Within MACE-MPA-0 (machine-learned potential), Cs₂Mg₃N₂Se (space group No. 191) is found to have a formation energy of -0.23 eV/atom.
ordered InTe₀.₇₅S₀.₂₅ (space group No. 65) was studied in PET-OMAD-S (machine-learned potential), where its mean atomic volume equals 29.2 A^3/atom.
Within DFT (PBEsol), PbCdH₄ (space group No. 123) (external pressure of 4 GPa) is found to have an electronic density of states near the Fermi level (within about 0.2 eV) of 0.116 states/eV per atom.
ordered GeZr₀.₅Ti₀.₅O₃ (space group No. 225) was studied in PBE+U, where its computed E_gap equals 1.59 eV.
Within DFT (LDA), Ag (silver) is found to have a mean atomic volume of 16.3 A^3/atom. Experimentally, it has a volume of 17.05 Å³/atom (293 K, diffraction).
Within WC, ordered CdSnS₁.₅Te₀.₅ (space group No. 47) (external pressure of 2 GPa) is found to have a computed E_gap of 0.00 eV.
ordered Ge₀.₅Si₀.₅C (space group No. 115) was studied in GFN1-xTB (tight binding), where its hole effective mass (harmonic mean over directions) equals 0.654 mₑ.
Mn₄AlSiO₈ (space group No. 2) was studied in PBE+U, where its cell length a equals 4.950 Å, its b-axis lattice constant equals 6.309 Å and its lattice constant c equals 10.64 Å.